First-principles data

Tl3Ga3S3Te2Se (P31m) | rVV10 | computed Eg (direct) 0.245 eV
CdSnSiO5 (C2/c), at a pressure of 8 GPa | HSE06 | computed Eg (direct) 4.582 eV
InAl4PSb4 (R3m) | MS-PBEl (remark: doubtful: the gap is so narrow that the bands may be crossed or inverted) | computed Eg (direct) 0.086 eV
WMo2S4Te2 (Cm), uniaxially strained by -1% along [010] | HSE06+D3(BJ) | computed Eg (direct) 1.839 eV
Al2Se5 (I4/m), uniaxially strained by +1% along [100] | GW (G0W0@HSE06) | computed Eg (direct) 2.953 eV
BTaO4 (F-43m) | HSE06 | computed Eg (direct) 6.436 eV
B3As2Sb (P3m1), ε_biax = -0.75% in the (10-10) plane | HSE06 | computed Eg (direct) 2.262 eV
pseudocubic Si3P4 (P-43m), +0.75% biaxial strain in the (110) plane | vdW-DF | computed Eg (direct) 0.721 eV
V2S5 (divanadium pentasulfide) (P21/m), ε_biax = -0.5% in the (001) plane | HSE06+D3(BJ) | computed Eg (direct) 0.472 eV | ΔE vs. the undeformed cell 0.400 meV/atom | avg. in-plane stress (+ = tension) -0.655 GPa
Cs2PbZn2Se4 (C2/m) | M11 | computed Eg (direct) 6.833 eV
Ba5SSe4 (Immm), ε = +2.4% along [010], all other strain components zero | HSE06 | computed Eg (direct) 3.023 eV
MgCdZnO3 (P3m1), at a pressure of 15 GPa | mBJ | computed Eg (direct) 2.216 eV
RbLiCl2 (P4/nmm) | DD-r²SCANH+SOC | computed Eg (direct) 8.736 eV
chalcopyrite ZnGeP2 (I-42d), +1% biaxial strain in the (110) plane, other dimensions held | HSEsol+SOC | computed Eg (direct) 1.971 eV | ΔE vs. the undeformed cell 2.644 meV/atom | avg. in-plane stress (+ = tension) 2.114 GPa [expt.: unstrained ZnGeP2 (chalcopyrite, I-42d): smallest direct gap 2.37 eV (300 K, A transition, pseudodirect material)]
B3P2Sb (P-4m2) | HSE06 | computed Eg (direct) 0.795 eV
MgGa2Se4 (magnesium gallium selenide) (P-42m) | HISS | computed Eg (direct) 2.722 eV | Voigt–Reuss–Hill shear modulus 23.12 GPa | Young's modulus (Voigt–Reuss–Hill average) 59.16 GPa | elastic stiffness constant C11 70.14 GPa | elastic stiffness constant C12 49.09 GPa | elastic stiffness constant C13 28.47 GPa [expt.: MgGa2Se4 (defect chalcopyrite-like, tetragonal, I-4): band gap 2.96 eV (powder, 300 K, UV-Vis-NIR diffuse reflectance)]